DFT results

## stannite-type SnCdCu₂Se₄
BLYP+D3 results
volume: 24.9 Å³/atom
experiment: volume = 24.26 Å³/atom (diffraction)

## Al₄Ga₄P₃As₅ in Cm, lattice fixed to that of In₄Al₄P₃As₅
DFT (r2SCAN) results
remark: without LO-TO splitting
highest zone-center phonon frequency: 385 cm-1

## K2ScSbTe3S in Pm
DFT (r2SCAN) results
shortest distance from Sb to its first shell of neighbours: 2.897 Å
longest distance from Sb to its first shell of neighbours: 3.200 Å

## Hg₃Cd₂SSe₄ in R3m
DFT-PBEsol results
formation energy: -0.35 eV/atom

## BaSrZnWO6 in F-43m
DFT (r2SCAN) results
remark: without LO-TO splitting
highest zone-center phonon frequency: 841 cm-1

## Ru₄WTi₃ in Pmmm
DFT-PBEsol results
lowest optical phonon at the zone centre (negative if imaginary): -69.16 cm⁻¹

## RbCdIrCl6 in P312
DFT-PBEsol results
calculated band gap: 2.24 eV

## Ti4ZnInO2 in P-6m2
SOGGA results
formation energy: -1.41 eV/atom

## ZnSnBaSb₂ in Cmc2₁
PET-OMAD-S (machine-learned potential) results
shear modulus (Hill average): 21.83 GPa
Young's modulus (Hill average): 55.07 GPa
Poisson's ratio (Hill average): 0.261
longitudinal speed of sound in a polycrystal: 3.272 km/s
transverse speed of sound in a polycrystal: 1.860 km/s
elastic Debye temperature: 198.7 K

## Sc₆Y₂C in Fm3̄m
DFT-PBEsol results
Poisson's ratio (Hill average): 0.319
longitudinal speed of sound in a polycrystal: 4.612 km/s
transverse speed of sound in a polycrystal: 2.377 km/s
elastic Debye temperature: 278.2 K

## Ru₃As₇P₅ in P1, under uniaxial strain of +3% in the [010] direction
DFT-PBEsol results
energy relative to the unstrained cell: 8.629 meV/atom
uniaxial stress, positive in tension: 5.335 GPa

## InTiSc₂O in P4/mmm
r2SCAN+D3(BJ) results
remark: doubtful: it includes the strain energy of another functional's geometry
formation energy: -1.53 eV/atom